Computed values

Within PBE+D3(BJ), an ultrathin sheet of MoSe<sub>4</sub>Ta (Cm, #8) (N = 2 layers) is found to have a N(E<sub>F</sub>) of 0.583 states/eV per atom.
Within optB88-vdW, Al<sub>2</sub>CoNi (P2<sub>1</sub>, #4) is found to have a density of states within about 0.2 eV of the Fermi energy of 0.753 states/eV per atom.
Within HSE06@PBE, GeN<sub>4</sub>Si<sub>2</sub> (P2<sub>1</sub>/m, #11) is found to have a theoretical bandgap energy of 4.97 eV.
Within optB86b-vdW, an ultrathin sheet of BiInSnTe<sub>4</sub> (R3m, #160) (N = 2 layers) (remark: doubtful) is found to have an electron affinity (EA) of 4.66 eV.
The (100) surface of YNi2B2C (I4/mmm) (5.3 Å film) was studied in DFT-r2SCAN, where its workfunction equals 4.06 eV.
Within PBE+D3(BJ), an ultrathin sheet of VOBr (vanadium(III) oxybromide) (Pmmn, #59) (layer number N = 1) is found to have an E<sub>form</sub> of -1.64 eV/atom.
ZrAs<sub>2</sub> (zirconium diarsenide) (Pnma, #62) was studied in DFT-PBE (remark: doubtful: it includes the strain energy of another functional's geometry), where its E<sub>form</sub> equals -0.84 eV/atom.
Within DFT-r2SCAN, C15 TaV<sub>2</sub> (Fd-3m, #227) (remark: doubtful) is found to have a density of states within about 0.4 eV of the Fermi energy of 0.994 states/eV per atom.
Within DFT-PBEsol, Bi<sub>2</sub>O<sub>6</sub>Zn (Pmn2<sub>1</sub>, #31) is found to have an E<sub>form</sub> of -0.88 eV/atom.
Within PBE+D3(BJ), 1T-hafnium diselenide is found to have a theoretical bandgap energy of 0.27 eV. In the lab, it shows a band gap of 1.31 eV (20 K, transmittance and thermoreflectance).
Within PET-OMat-S (machine-learned potential), AuBi<sub>2</sub>NiSn<sub>6</sub> (C2, #5) is found to have a bulk modulus B<sub>0</sub> of 50 GPa.
The S<sub>Br</sub> defect in ordered CsI<sub>0.5</sub>Br<sub>0.5</sub> (I4/mmm, #139) (-0.8% (001) epitaxial strain, dopant fraction 1/8) was studied in DFT-PBEsol, where its net spin magnetisation per cell equals 1 Bohr magnetons and its largest local magnetic moment (spin contribution) equals 0.412 Bohr magnetons.
Within DFT-r2SCAN, rock-salt lead(II) telluride(001) surface (12.9 Å thin film) is found to have an E<sub>vac</sub> − E<sub>VBM</sub> of 4.64 eV. In experiments on PbTe (Fm-3m), the ionisation energy is 5 eV (photoemission threshold).
Within HSEsol, ε-iron monosilicide(001) surface (4.5 Å thin film) (remark: doubtful) is found to have a theoretical bandgap energy of 0.78 eV. Experimentally, bulk FeSi (B20, P213) has a band gap of 0.06 eV (approximate value).
Within r2SCAN+rVV10, the (001) surface of rutile SnO2 (P42/mnm) (9.7 Å film) is found to have an E<sub>vac</sub> − E<sub>VBM</sub> of 6.87 eV. Experimentally, SnO2 (P42/mnm) has an ionisation energy of 8.6 eV.
Within PET-MAD-S 1.6 (machine-learned potential), PbCl2-type calcium fluoride is found to have a volume per atom of 12.3 A^3/atom. In experiments on CaF2 (Fm-3m), the volume is 13.50 Å³/atom (100 K, diffraction).